Crystal  Space group  Case  expt.  Method  Remark  Result
PtRhIn₂  P4/mmm  -  -  vdW-DF3-opt1  -  energy of formation -0.4 eV per atom
WZrGe₂  P6̄m2  -  -  DFT-r2SCAN  -  density 9.986 g/cm³; mean distance to the nearest neighbour 2.678 Å; lattice constant a 3.139 Å; lattice constant c 8.193 Å; mean distance from the Zr site to its 12 nearest neighbours 2.996 Å
Hg7S4Te3  R3m  -  -  DFT-r2SCAN  -  energy of formation -0.2 eV per atom
LiTlS  P3m1  -  -  N12  -  elastic Debye temperature 129.0 K
Sc₂Nb₂O₇  C2/m  -  -  DFT-HSE06  -  shear modulus (Hill average) 56.60 GPa; Young's modulus (Hill average) 150.8 GPa; highest zone-centre vibration of the computed cell 802.6 cm⁻¹; Poisson's ratio (Hill average) 0.332; longitudinal speed of sound in a polycrystal 7.236 km/s; transverse speed of sound in a polycrystal 3.631 km/s
NbRu₃  P6₃/mmc  in the unit cell of WRu₃  -  r2SCAN+rVV10  -  density of states within about 0.2 eV of the Fermi level 1.267 states/eV per atom
LiInSeS  I2₁2₁2₁  -  -  rev-vdW-DF2  -  volume 25 Å³ per atom
ZnPbTe₂  P4̄m2  -  -  TM  doubtful: the cell and its end members may not have kept one structure  energy of mixing from ZnTe and PbTe in the F-43m structure 60.43 meV/atom
CdInAlTe₄  I4̄  -  -  DFT-r2SCAN  -  lowest optical phonon at the zone centre (negative if imaginary) 50.02 cm⁻¹
O3-NaScO₂  R3̄m  -  -  DFT-PBEsol  -  mean electron mass 1.11 electron masses
ScPO4  P21/c  -  ScPO4 (I41/amd): volume 10.50 Å³/atom (diffraction)  DFT-PBEsol  -  volume 9 Å³ per atom
InGa5NPBi4  Pmm2  -  -  optB88-vdW  -  calculated band gap 0.0 eV
Hg5Se2Te3  R3m  -  -  MACE-MPA-0+D3(BJ) (machine-learned potential)  -  elastic constant C44 10.69 GPa; Poisson's ratio (Hill average) 0.361; longitudinal speed of sound in a polycrystal 2.702 km/s; transverse speed of sound in a polycrystal 1.259 km/s; elastic Debye temperature 131.5 K
SnGe7C2  I-4m2  +2% biaxial strain in the (100) plane  -  DFT-HSE06  doubtful  density of states within about 0.2 eV of the Fermi level 0.151 states/eV per atom
ZnSiN2  R3m  -  -  CAM-B3LYP  -  volume 10 Å³ per atom
Si₂CN₄  Aea2  +2.4% [100] uniaxial strain  -  DFT-HSE06  -  calculated band gap 5.7 eV
KHI₂  C2/c  -  -  LAK  -  calculated smallest direct gap 4.431 eV
MnFeCoSi  F4̄3m  -  -  MACE-MPA-0 (machine-learned potential)  -  volume 11 Å³ per atom
NiPdIn₄  P4/mmm  -  -  DFT-HSE06  -  density of states within about 0.2 eV of the Fermi level 0.353 states/eV per atom
ordered Sc₀.₂In₀.₈N  I4/m  -  -  DFT-HSE06  -  calculated smallest direct gap 2.373 eV
SnCuP  P6̄2m  -  -  DFT (LDA)  -  calculated band gap 0.0 eV
Mg₂LaCuP₃  P6₃/mmc  -  -  PET-MAD-S 1.6 (machine-learned potential)  -  elastic constant C44 16.83 GPa; Poisson's ratio (Hill average) 0.317; longitudinal speed of sound in a polycrystal 5.224 km/s; transverse speed of sound in a polycrystal 2.707 km/s; elastic Debye temperature 321.5 K
Lu₅ScWO₁₂  P1  -  -  DFT-r2SCAN  -  energy of formation -3.6 eV per atom
La₃Y₃Bi₃Te₂Se  Cm  at a pressure of 4 GPa  -  HISS  -  density of states within about 0.4 eV of the Fermi level 0.356 states/eV per atom
FePtPdNi₅  P4/mmm  -  -  EAM (force field)  -  bulk modulus 166 GPa
MoWAl  Fmm2  on the lattice of TiWAl  -  DFT-PBEsol  -  density of states within about 0.2 eV of the Fermi level 0.734 states/eV per atom
PbSnZn₂Te₄  C2/m  -  -  PET-MAD-S 1.6 (machine-learned potential)  -  bulk modulus 46 GPa
Re₅Ga  Cmmm  in the unit cell of Mn₅Ga  -  MACE-MPA-0 (machine-learned potential)  doubtful: it relaxed to a cell whose proportions differ from the given one's by over 8%  lowest optical phonon at the zone centre (negative if imaginary) 136.9 cm⁻¹
LuHfZr₂N  P4/mmm  -  -  PET-MAD-S 1.6 (machine-learned potential)  -  energy of formation -0.7 eV per atom
Ag₃PO₄  R3c  -  -  RS-DDH  -  calculated band gap 2.7 eV
Cs2RbRhCl6  Fm-3m  -  -  DFT-PBEsol  -  volume 31 Å³ per atom
BaRhNiGa₂  I4̄m2  -  -  rVV10  -  volume 21 Å³ per atom